| crystal | space group | case | functional | remark | result | experiment |
|---|---|---|---|---|---|---|
| NbSiY | P4/nmm, No. 129 | tantalum substituting for niobium, 1 in 8 | LDA | - | N(E) within ~0.4 eV of EF 0.821 states/eV per atom | - |
| AuBi2F12 | P-1, No. 2 | - | rVV10 | - | N(E) within ~0.4 eV of EF 0.224 states/eV per atom; arithmetic mean of the Voigt and Reuss shear moduli 12.92 GPa; modulus of elasticity (Hill average) 34.38 GPa; VRH Poisson's ratio 0.330 | - |
| MgNi8Y3 | Cm, No. 8 | - | HSE06 | - | N(E) within ~0.4 eV of EF 0.460 states/eV per atom | - |
| Al4CoRu3 | P4/mmm, No. 123 | neutral vacant aluminum site (8-fold site), 32-atom cell | r2SCAN+SOC | - | N(E) within ~0.4 eV of EF 0.754 states/eV per atom | - |
| AuY2Zn5 | P21/m, No. 11 | neutral vacant zinc site (5-fold site), 32-atom cell | TM | - | N(E) within ~0.4 eV of EF 0.562 states/eV per atom | - |
| Ti3TaAl2N2 | P3m1 | neutral Ta-on-Ti antisite (site 2 of 3), 32-atom cell | r2SCAN | - | N(E) within ~0.4 eV of EF 0.384 states/eV per atom | - |
| L12 Mn3Ge | Pm-3m | - | PBEsol | - | N(E) within ~0.4 eV of EF 1.183 states/eV per atom; spin polarization around the Fermi energy 48.82 %; max. atomic spin moment ms 1.695 Bohr magnetons | ordered moment 0.87 μB (powder, for Mn, saturation magnetisation per Mn) |
| TiIrCuAl | F-43m | Co substituting for Ir, 1 in 8 | r2SCAN | - | N(E) within ~0.4 eV of EF 0.630 states/eV per atom | - |
| AlInPt6 | Fm-3m, No. 225 | - | SCAN+rVV10 | - | N(E) within ~0.4 eV of EF 0.516 states/eV per atom | - |
| Sr3MgAl8 | R3m | neutral Mg vacancy, 48-atom cell | PBEsol | - | N(E) within ~0.4 eV of EF 0.536 states/eV per atom | - |
| Mg3Pd4Al | I4/mmm | - | r2SCAN+rVV10 | - | N(E) within ~0.4 eV of EF 0.368 states/eV per atom | - |
| Al7Ga5 | C2/m, No. 12 | neutral vacant aluminum site (next to 8 Al and 4 Ga), 36-atom cell | r2SCAN | - | N(E) within ~0.4 eV of EF 0.356 states/eV per atom | - |
| MgZr2As2 | P4/mbm | Ti substituting for Zr, 1 in 12 | r2SCAN+SOC | - | N(E) within ~0.4 eV of EF 0.466 states/eV per atom | - |
| FeIr2Mg | Fm-3m, No. 225 | - | HSE06 | - | N(E) within ~0.4 eV of EF 0.331 states/eV per atom; spin polarization around the Fermi energy 6.04 %; max. atomic spin moment ms 3.677 Bohr magnetons | - |
| GeIr4La2Sn3 | P-4m2, No. 115 | neutral native iridium interstitial, 30-atom cell | HLE17 | - | N(E) within ~0.4 eV of EF 0.799 states/eV per atom | - |
| Cu11Sb3 | Pm, No. 6 | neutral vacant antimony site (site 1 of 3), 28-atom cell | r2SCAN-L | - | N(E) within ~0.4 eV of EF 0.285 states/eV per atom | - |
| BaCaMn2O5 | P4/mmm | Bi substituting for Ca, 1 in 4 | TASK | not the ground state | N(E) within ~0.4 eV of EF 0.173 states/eV per atom; spin polarization around the Fermi energy 100 %; total spin magnetic moment of the cell 33 Bohr magnetons; max. atomic spin moment ms 3.920 Bohr magnetons | - |
| AgMgPdZr | F-43m, No. 216 | neutral vacant magnesium site, 32-atom cell | r2SCAN | - | N(E) within ~0.4 eV of EF 0.665 states/eV per atom | - |
| ScZr9In2 | P4/mmm | - | OFR2 | - | N(E) within ~0.4 eV of EF 1.120 states/eV per atom | - |
| TaTe5 | Cmcm, No. 63 | neutral tantalum antisite on the tellurium site (2-fold site), 36-atom cell | rVV10 | - | N(E) within ~0.4 eV of EF 0.517 states/eV per atom | - |
| C7Nb3Ta2V2 | R3m, No. 160 | germanium substituting for carbon (site 6 of 7), 14.3% Ge | PBEsol | - | N(E) within ~0.4 eV of EF 0.458 states/eV per atom | - |
| FeMn | P-3m1, No. 164 | - | PBEsol | - | N(E) within ~0.4 eV of EF 1.162 states/eV per atom; alloy formation energy referenced to the P6/mmm phases of iron and manganese -42.02 meV/atom | - |
| GaPd2SnSr | P4/nmm, No. 129 | neutral vacant palladium site (4-fold site), 30-atom cell | PBEsol | - | N(E) within ~0.4 eV of EF 0.547 states/eV per atom | - |
| Zr3Ni2Si4 | C2/m | - | r2SCAN+rVV10 | - | N(E) within ~0.4 eV of EF 0.379 states/eV per atom | - |